[PET-MAD-S 1.6 (machine-learned potential)] HgSnSeTe [P4/mmm] (remark: without LO-TO splitting): highest optical phonon frequency at Γ = 113 cm-1
[PBE] MgBe2P2 [P-3m1], -2.4% uniaxial strain along [11-20] (remark: without LO-TO splitting): highest optical phonon frequency at Γ = 539 cm-1
[PBEsol] GeCSe4 [C2/m, monoclinic] (remark: without LO-TO splitting): highest optical phonon frequency at Γ = 853 cm-1
[PBEsol] thorium titanate [C2/c, monoclinic], +0.5% axial strain in the [010] direction (remark: without LO-TO splitting): highest optical phonon frequency at Γ = 721 cm-1; vs expt.: unstrained ThTi2O6 (brannerite (monoclinic), C2/m): highest zone-centre phonon = 765 cm⁻¹ (ceramic, Raman spectroscopy)
[PBEsol] cobalt metal [Fd-3m, cubic] (remark: without LO-TO splitting): highest optical phonon frequency at Γ = 469 cm-1
[PET-MAD-S 1.6 (machine-learned potential)] tungsten trisulphide [P4/nmm, tetragonal] (remark: without LO-TO splitting): highest optical phonon frequency at Γ = 539 cm-1
[PBE] cadmium(II) fluoride [Pbcn, orthorhombic] (remark: without LO-TO splitting): highest optical phonon frequency at Γ = 427 cm-1; vs expt.: CdF2 (Fm-3m): highest zone-centre phonon = 315 cm⁻¹ (300 K, Raman scattering)
[GFN1-xTB (tight binding)] ordered Ge0.375Si0.625 [Cmm2, orthorhombic], +1.6% axial strain in the [010] direction (remark: without LO-TO splitting): highest optical phonon frequency at Γ = 435 cm-1
[MACE-MPA-0 (machine-learned potential)] ordered Mg0.8Zn0.2Se [C2/m, monoclinic] (remark: without LO-TO splitting): highest optical phonon frequency at Γ = 255 cm-1
[MACE-MPA-0 (machine-learned potential)] ScBa2NbO6 [P4/mmm, tetragonal], lattice fixed to that of ScPb2NbO6 (remark: without LO-TO splitting): highest optical phonon frequency at Γ = 756 cm-1
[PET-OMAD-S+D3(BJ) (machine-learned potential)] ordered AlP0.4As0.4Sb0.2 [I-4m2, tetragonal] (remark: without LO-TO splitting): highest optical phonon frequency at Γ = 442 cm-1
[PBEsol] InGaAlSb3 [Imm2, orthorhombic] (remark: without LO-TO splitting): highest optical phonon frequency at Γ = 314 cm-1